Nb2Ta2AsP3 (Pmm2) (+2.4% axial strain along [100] at fixed cross-section) was studied in r2SCAN, where its ΔE vs. the undeformed cell equals 9.560 meV per atom and its σ (uniaxial, tension positive) equals 7.834 GPa.

In the lab, unstrained BN (hexagonal, P63/mmc) shows a band gap of 6.4 eV (approximate). h-boron nitride ([1-100] axis strained uniaxially by -3%) was studied in rev-vdW-DF2, where its calculated energy band gap equals 3.6 eV.

Within HSE06@PBE, GeSi2 (I-4m2) ([001] axis strained uniaxially by -1%) is found to have a calculated energy band gap of 1.0 eV.

Within PBE, ZnCd4MgTe6 (Cm) (biaxial ε∥ = +0.5%, (001) plane) is found to have a hole effective mass (harmonic mean over directions) of 0.191 m_e, a ΔE vs. the undeformed cell of 0.267 meV per atom and a direction-averaged in-plane stress σip (positive for tension) of 0.247 GPa.

YGaIn2N4 (Pm) ([001] axis strained uniaxially by +1%) was studied in SevenNet-l3i5 (machine-learned potential), where its ΔE vs. the undeformed cell equals 0.625 meV per atom and its σ (uniaxial, tension positive) equals 1.305 GPa.

CuRhTi2 (P4/mmm) was studied in MACE-MPA-0 (machine-learned potential), where its average volume per atom equals 15 A^3/atom.

Within PBEsol, Sn4S5Se3 (Cm) ([100] axis strained uniaxially by +0.8%) is found to have an average volume per atom of 24 A^3/atom.

Within PBE+D3(BJ), Mo2SeTe3 (P3m1) is found to have an average volume per atom of 23 A^3/atom.

In the lab, YN (Fm-3m) shows a volume of 14.50 Å³/atom (diffraction). Within PBE, B1 yttrium nitride is found to have an average volume per atom of 15 A^3/atom.

Experiment gives V2O5 (Pmmn) a = 3.571, b = 11.544, c = 4.383 Å (diffraction, on the paper's own axes). Experiment gives unstrained V2O5 (Pmmn) a density of 3.32 g/cm³ (293 K). Within PBEsol, shcherbinaite (vanadium pentoxide) (biaxial ε∥ = +1%, (100) plane) is found to have a lattice parameter along the a axis of 3.520 Å, a lattice constant b of 11.65 Å, a c-axis length of 4.378 Å, a density ρ of 3.366 g/cc, a mean nearest-neighbour (NN) spacing of 1.691 Å and a minimum first-shell coordination distance d_min of O of 1.583 Å.

Experimentally, Te (P3121) has a hole mass of 0.19 m_e. Within r2SCAN, trigonal tellurium (P3_121) is found to have a hole effective mass (harmonic mean over directions) of 0.242 m_e.

Within PET-OMat-S (machine-learned potential), a nanosheet of Ge2Se3S is found to have a formation energy per atom of -0.1 eV/atom.